Computed values

rigid-ion Morse (force field) run on rhombohedral ordered Ba0.5Sr0.5TiO3 (No. 160), -2% biaxial strain parallel to (0001) (remark: doubtful) finished: average volume per atom = 12.1 Å³ per atom
LDA run on cubic Li (No. 225) finished: average volume per atom = 19.2 Å³ per atom [experiment: volume = 21.35 Å³/atom (diffraction)]
r2SCANh run on tetragonal Sr2Cs5As3 (No. 139), +1.5% biaxial strain parallel to (100) finished: calculated band gap = 0.70 eV
GGA-PBEsol run on PbSiC2 (R3m) finished: E_f = 0.83 eV atom⁻¹
GGA-PBE run on orthorhombic PtRhO4 (No. 47), -2.4% biaxial strain parallel to (001) finished: DOS within ~0.4 eV of E_F = 0.519 states/eV per atom, E_strain = 23.68 meV per atom, mean in-plane stress σ_∥ (positive = tensile) = -15.11 GPa
GGA-PBE run on rhombohedral ordered In0.5Ga0.5As0.5Sb0.5 (No. 160), +2.4% biaxial strain parallel to (0001) finished: cell length a = 4.490 Å, lattice parameter c = 21.39 Å, ρ = 5.085 g/cm3, average nearest-neighbor distance = 2.680 Å, minimum first-shell coordination distance d_min of Sb = 2.690 Å, maximum first-shell Sb–neighbour separation r_max = 2.810 Å
r²SCAN run on Heusler SnFe2Ti, -1.6% biaxial strain parallel to (001) finished: ρ = 8.764 g/cm3, average nearest-neighbor distance = 2.578 Å, minimum first-shell coordination distance d_min of Ti = 2.578 Å, maximum first-shell Ti–neighbour separation r_max = 2.578 Å, strain along the (001) plane normal = 1.114 %
GGA-PBE run on orthorhombic InCuF4 (No. 65) finished: average volume per atom = 14.7 Å³ per atom